DFT results

Within GGA-PBEsol, InGa₂Sb₃ (R3) is found to have a mean atomic volume of 30.5 Å³/atom.
ferroelectric LiTaO₃ (-4.5% equibiaxial strain in (0001)) was studied in GGA-PBEsol, where its mean atomic volume equals 9.9 Å³/atom. In experiments on unstrained LiTaO3 (R3c), the volume is 10.57 Å³/atom (293 K, diffraction).
Within GFN1-xTB (tight binding), ZrTi₃O₈ (C222) ([001] axis strained uniaxially by -1.5%) is found to have a mean atomic volume of 10.8 Å³/atom.
polar orthorhombic ZrO₂ (at p = 7.5 GPa) was studied in r²SCAN, where its mean atomic volume equals 11.0 Å³/atom. In the lab, ZrO2 (Pca21) at ambient pressure shows a volume of 11.28 Å³/atom (diffraction).
Within PBE+U, AgCuV2O6 (Cmcm) is found to have a mean atomic volume of 10.5 Å³/atom.
Within GGA-PBE, ferberite (FeWO₄) (ferromagnetic order) is found to have a mean atomic volume of 11.3 Å³/atom. When FeWO4 (P2/c) is measured, the volume is 11.26 Å³/atom (diffraction).
ZrCrN₂ (P4/mmm) (+0.75% equibiaxial strain in (001)) was studied in LDA, where its mean atomic volume equals 10.4 Å³/atom.
Cd₄S₃Se (P3m1) was studied in r²SCAN+D3(BJ)-ATM, where its mean atomic volume equals 25.9 Å³/atom.
wurtzite AlP (P6₃mc) was studied in GGA-PBEsol, where its mean atomic volume equals 20.5 Å³/atom.
Within GGA-PBE, AuCrS₂ (P-3m1) is found to have a mean atomic volume of 17.3 Å³/atom. Experiment gives AuCrS2 (R3m) a volume of 18.78 Å³/atom (diffraction).
Within EAM (force field), Ti₄AgCu₃ (Amm2) (+2% equibiaxial strain in (001)) is found to have a mean atomic volume of 15.8 Å³/atom.
Within rigid-ion Morse (force field), beta-tridymite SiO2 (P63/mmc) is found to have a mean atomic volume of 17.0 Å³/atom. Experiment gives it a volume of 15.23 Å³/atom (diffraction).
Zn₃GeO₄ (R3m) (-0.5% equibiaxial strain in (0001)) was studied in rev-vdW-DF2, where its mean atomic volume equals 12.5 Å³/atom.
ZrGeO₄ (P-4m2) was studied in LDA, where its mean atomic volume equals 10.3 Å³/atom. In the lab, ZrGeO4 (I41/a) shows a volume of 10.41 Å³/atom (diffraction).
ZrPt (Cmcm) was studied in GGA-PBEsol, where its mean atomic volume equals 18.7 Å³/atom. When ZrPt (Pm-3m) is measured, the volume is 18.13 Å³/atom (diffraction).
Within LDA, fluorite-type CoSi2 (Fm-3m) is found to have a mean atomic volume of 12.3 Å³/atom. Measurements on CoSi2 (Fm-3m) find a volume of 12.87 Å³/atom (diffraction).